{"compound": "tetragonal Sr₂BiNbO₆", "space_group": "I4/m", "method": "DFT-PBE", "ρ [g/cm^3]": 6.298, "mean nearest-neighbour distance [Å]": 2.157, "unit cell dimension a [Å]": 5.920, "cell parameter along the c axis [Å]": 8.625, "avg. NN distance at the Nb site (6 neighbors) [Å]": 2.003}
{"compound": "tetragonal InScAl₂O₆", "space_group": "I-42m", "method": "DFT-PBEsol", "ρ [g/cm^3]": 5.353, "mean nearest-neighbour distance [Å]": 1.924, "unit cell dimension a [Å]": 5.169, "cell parameter along the c axis [Å]": 7.193, "avg. NN distance at the In site (8 neighbors) [Å]": 2.397}
{"compound": "tetragonal Na₂ClBr", "space_group": "P4/mmm", "method": "DFT-PBE", "ρ [g/cm^3]": 2.829, "mean nearest-neighbour distance [Å]": 3.117, "unit cell dimension a [Å]": 3.619, "cell parameter along the c axis [Å]": 7.231, "avg. NN distance at the Na site (14 neighbors) [Å]": 3.341}
{"compound": "trigonal Hg₄SSe₂Te", "space_group": "P3m1", "method": "DFT-PBEsol", "ρ [g/cm^3]": 7.929, "mean nearest-neighbour distance [Å]": 2.635, "unit cell dimension a [Å]": 4.354, "cell parameter along the c axis [Å]": 14.29, "avg. NN distance at the Hg site (4 neighbors) [Å]": 2.674}
{"compound": "tetragonal SnS₂", "space_group": "I-42d", "method": "PBE+D3(BJ)", "ρ [g/cm^3]": 3.825, "mean nearest-neighbour distance [Å]": 2.422, "unit cell dimension a [Å]": 5.503, "cell parameter along the c axis [Å]": 10.48, "shortest Sn nearest-neighbor distance [Å]": 2.422, "observed": "SnS2 (berndtite (beta), P-3m1): density = 4.46 g/cm³"}
{"compound": "monoclinic AgCrSnS₄", "space_group": "P2/m", "method": "DFT-PBEsol", "ρ [g/cm^3]": 4.802, "mean nearest-neighbour distance [Å]": 2.465, "unit cell dimension a [Å]": 6.257, "length of lattice vector b [Å]": 3.583, "cell parameter along the c axis [Å]": 6.276, "conventional-cell β [deg]": 90.64, "observed": "AgCrSnS4 (spinel, Fd-3m): density = 4.752 g/cm³ (X-ray density)"}
{"compound": "rock-salt MgS", "space_group": "Fm-3m", "system": "biaxially strained by +2% in the (001) plane", "method": "DFT-PBEsol", "ρ [g/cm^3]": 2.615, "mean nearest-neighbour distance [Å]": 2.564, "shortest center-to-vertex distance in the S coordination polyhedron [Å]": 2.564, "longest S–neighbour distance in the first coordination sphere [Å]": 2.642, "lattice strain Δd/d_0 of the (001) planes [%]": -1.015, "observed": "unstrained MgS (cubic, Fm-3m): density = 2.68 g/cm³ (theoretical density)"}
{"compound": "hexagonal AgRu₃Si₂", "space_group": "P6/mmm", "method": "DFT-PBEsol", "ρ [g/cm^3]": 8.429, "mean nearest-neighbour distance [Å]": 2.525, "unit cell dimension a [Å]": 5.365, "cell parameter along the c axis [Å]": 3.693, "avg. NN distance at the Ag site (20 neighbors) [Å]": 3.252}
{"compound": "monoclinic TaSbS₅", "space_group": "P2/m", "method": "DFT-PBEsol", "ρ [g/cm^3]": 4.766, "mean nearest-neighbour distance [Å]": 2.429, "unit cell dimension a [Å]": 7.924, "length of lattice vector b [Å]": 4.318, "cell parameter along the c axis [Å]": 9.429, "conventional-cell β [deg]": 90.41}
{"compound": "Ge3C2Si", "space_group": "P63/mmc", "method": "DFT-PBEsol", "ρ [g/cm^3]": 5.886, "mean nearest-neighbour distance [Å]": 2.224, "unit cell dimension a [Å]": 3.140, "cell parameter along the c axis [Å]": 17.84, "d_avg (Ge site to first-shell neighbours) [Å]": 2.193}
{"compound": "monoclinic InGa₂AlSb₄", "space_group": "Cm", "method": "DFT (r2SCAN)", "ρ [g/cm^3]": 5.215, "mean nearest-neighbour distance [Å]": 2.683, "unit cell dimension a [Å]": 16.42, "length of lattice vector b [Å]": 4.409, "cell parameter along the c axis [Å]": 7.625, "conventional-cell β [deg]": 117.6}
{"compound": "cubic Al₂PAs", "space_group": "F-43m", "method": "DFT (r2SCAN)", "ρ [g/cm^3]": 3.060, "mean nearest-neighbour distance [Å]": 2.399, "unit cell dimension a [Å]": 11.15}
{"compound": "orthorhombic LiMoPO₅", "space_group": "Pnma", "method": "DFT (LDA)", "ρ [g/cm^3]": 4.127, "mean nearest-neighbour distance [Å]": 1.680, "unit cell dimension a [Å]": 7.289, "length of lattice vector b [Å]": 6.506, "cell parameter along the c axis [Å]": 7.259, "avg. NN distance at the Mo site (6 neighbors) [Å]": 1.992}
{"compound": "rock-salt CeS", "method": "DFT-PBEsol", "ρ [g/cm^3]": 6.517, "mean nearest-neighbour distance [Å]": 2.799, "unit cell dimension a [Å]": 5.599, "avg. NN distance at the S site (6 neighbors) [Å]": 2.799, "observed": "density = 5.9 g/cm³ (cubic, 293 K), a = 5.78 Å (NaCl type)"}
{"compound": "rutile-type MnF₂", "method": "DFT-PBEsol", "ρ [g/cm^3]": 3.942, "mean nearest-neighbour distance [Å]": 2.092, "unit cell dimension a [Å]": 4.875, "cell parameter along the c axis [Å]": 3.294, "avg. NN distance at the Mn site (6 neighbors) [Å]": 2.119, "observed": "density = 3.98 g/cm³ (given as specific gravity), a = 4.873 Å (rutile)"}
{"compound": "tetragonal NaBiS₂", "space_group": "P4/mmm", "method": "DFT-PBE", "ρ [g/cm^3]": 5.279, "mean nearest-neighbour distance [Å]": 2.777, "unit cell dimension a [Å]": 4.095, "cell parameter along the c axis [Å]": 5.554, "shortest Bi nearest-neighbor distance [Å]": 2.777}
{"compound": "AlB2-type TaB₂", "method": "DFT (r2SCAN)", "ρ [g/cm^3]": 12.26, "mean nearest-neighbour distance [Å]": 2.002, "unit cell dimension a [Å]": 3.092, "cell parameter along the c axis [Å]": 3.314, "avg. NN distance at the Ta site (12 neighbors) [Å]": 2.435, "observed": "density = 12620 kg/m³ (hexagonal), a = 3.098, c = 3.227 Å (AlB2 type)"}
{"compound": "trigonal BiNbC₂", "space_group": "P3m1", "method": "PBE+D3(BJ)", "ρ [g/cm^3]": 7.976, "mean nearest-neighbour distance [Å]": 2.186, "unit cell dimension a [Å]": 3.604, "cell parameter along the c axis [Å]": 12.06, "d_avg (Nb site to first-shell neighbours) [Å]": 2.124}
{"compound": "rock-salt ZnO", "system": "biaxially strained by -1.6% in the (001) plane", "method": "DFT-PBEsol", "ρ [g/cm^3]": 7.010, "mean nearest-neighbour distance [Å]": 2.103, "shortest center-to-vertex distance in the O coordination polyhedron [Å]": 2.103, "longest O–neighbour distance in the first coordination sphere [Å]": 2.180, "lattice strain Δd/d_0 of the (001) planes [%]": 1.998, "observed": "unstrained ZnO (rock salt, Fm-3m): density = 6.91 g/cm³"}
{"compound": "TaNb", "space_group": "Cmmm", "method": "DFT-PBEsol", "ρ [g/cm^3]": 12.92, "mean nearest-neighbour distance [Å]": 2.836, "unit cell dimension a [Å]": 3.274, "length of lattice vector b [Å]": 4.632, "cell parameter along the c axis [Å]": 4.641, "avg. NN distance at the Nb site (8 neighbors) [Å]": 2.838}
{"compound": "NaI", "space_group": "Fm-3m", "method": "DFT-PBEsol", "ρ [g/cm^3]": 3.813, "mean nearest-neighbour distance [Å]": 3.196, "unit cell dimension a [Å]": 6.392, "avg. NN distance at the I site (6 neighbors) [Å]": 3.196, "observed": "density = 3.67 g/cm³, a = 6.46 Å (300 K)"}
{"compound": "trigonal Pb₂ZnSe₃", "space_group": "P3m1", "method": "DFT-PBEsol", "ρ [g/cm^3]": 6.330, "mean nearest-neighbour distance [Å]": 2.655, "unit cell dimension a [Å]": 4.087, "cell parameter along the c axis [Å]": 25.99, "avg. NN distance at the Pb site (4 neighbors) [Å]": 2.953}
{"compound": "tetragonal MgMnBi₂", "space_group": "P4/nmm", "method": "DFT-PBEsol", "ρ [g/cm^3]": 8.698, "mean nearest-neighbour distance [Å]": 2.952, "unit cell dimension a [Å]": 4.423, "cell parameter along the c axis [Å]": 9.706, "avg. NN distance at the Mg site (12 neighbors) [Å]": 3.246}
{"compound": "tetragonal TlGaSeTe", "space_group": "P4/mbm", "method": "DFT-PBE", "ρ [g/cm^3]": 6.628, "mean nearest-neighbour distance [Å]": 2.725, "unit cell dimension a [Å]": 8.453, "cell parameter along the c axis [Å]": 6.742}
{"compound": "trigonal GeBiSb₃Se₇", "space_group": "P3m1", "method": "rVV10", "ρ [g/cm^3]": 5.972, "mean nearest-neighbour distance [Å]": 2.884, "unit cell dimension a [Å]": 4.137, "cell parameter along the c axis [Å]": 22.50, "d_avg (Se site to first-shell neighbours) [Å]": 2.953}
{"compound": "orthorhombic As₂CO₅", "space_group": "Imm2", "method": "PBE+D3(BJ)", "ρ [g/cm^3]": 4.318, "mean nearest-neighbour distance [Å]": 1.635, "unit cell dimension a [Å]": 3.113, "length of lattice vector b [Å]": 4.509, "cell parameter along the c axis [Å]": 13.25, "d_avg (As site to first-shell neighbours) [Å]": 2.198}
{"compound": "LuHfNbAl", "space_group": "Pmm2", "method": "DFT-PBE", "ρ [g/cm^3]": 9.365, "mean nearest-neighbour distance [Å]": 3.002, "unit cell dimension a [Å]": 3.110, "length of lattice vector b [Å]": 4.976, "cell parameter along the c axis [Å]": 5.422, "avg. NN distance at the Lu site (12 neighbors) [Å]": 3.116}
{"compound": "tetragonal CaPd₂Si₂", "space_group": "I4/mmm", "method": "DFT-PBE", "ρ [g/cm^3]": 5.798, "mean nearest-neighbour distance [Å]": 2.591, "unit cell dimension a [Å]": 4.224, "cell parameter along the c axis [Å]": 9.922, "avg. NN distance at the Si site (5 neighbors) [Å]": 2.456, "observed": "a = 4.22, c = 9.77 Å"}
{"compound": "tetragonal WAs", "space_group": "I4₁md", "method": "DFT (LDA)", "ρ [g/cm^3]": 13.57, "mean nearest-neighbour distance [Å]": 2.534, "unit cell dimension a [Å]": 3.330, "cell parameter along the c axis [Å]": 11.42, "avg. NN distance at the W site (6 neighbors) [Å]": 2.536}
{"compound": "monoclinic HfZrSe₂Te₂", "space_group": "P2/m", "method": "rev-vdW-DF2", "ρ [g/cm^3]": 6.833, "mean nearest-neighbour distance [Å]": 2.749, "unit cell dimension a [Å]": 6.534, "length of lattice vector b [Å]": 3.830, "cell parameter along the c axis [Å]": 6.637, "conventional-cell β [deg]": 92.55}
{"compound": "InGaSe2", "space_group": "P-6m2", "method": "PBE+D3(BJ)", "ρ [g/cm^3]": 5.290, "mean nearest-neighbour distance [Å]": 2.557, "unit cell dimension a [Å]": 3.894, "cell parameter along the c axis [Å]": 16.37, "avg. NN distance at the Se site (3 neighbors) [Å]": 2.572}
{"compound": "cubic La₃AlC", "space_group": "Pm-3m", "system": "biaxially strained by +3% in the (001) plane", "method": "DFT-PBE", "ρ [g/cm^3]": 5.152, "mean nearest-neighbour distance [Å]": 2.836, "shortest center-to-vertex distance in the C coordination polyhedron [Å]": 2.558, "longest C–neighbour distance in the first coordination sphere [Å]": 2.679, "lattice strain Δd/d_0 of the (001) planes [%]": -1.680}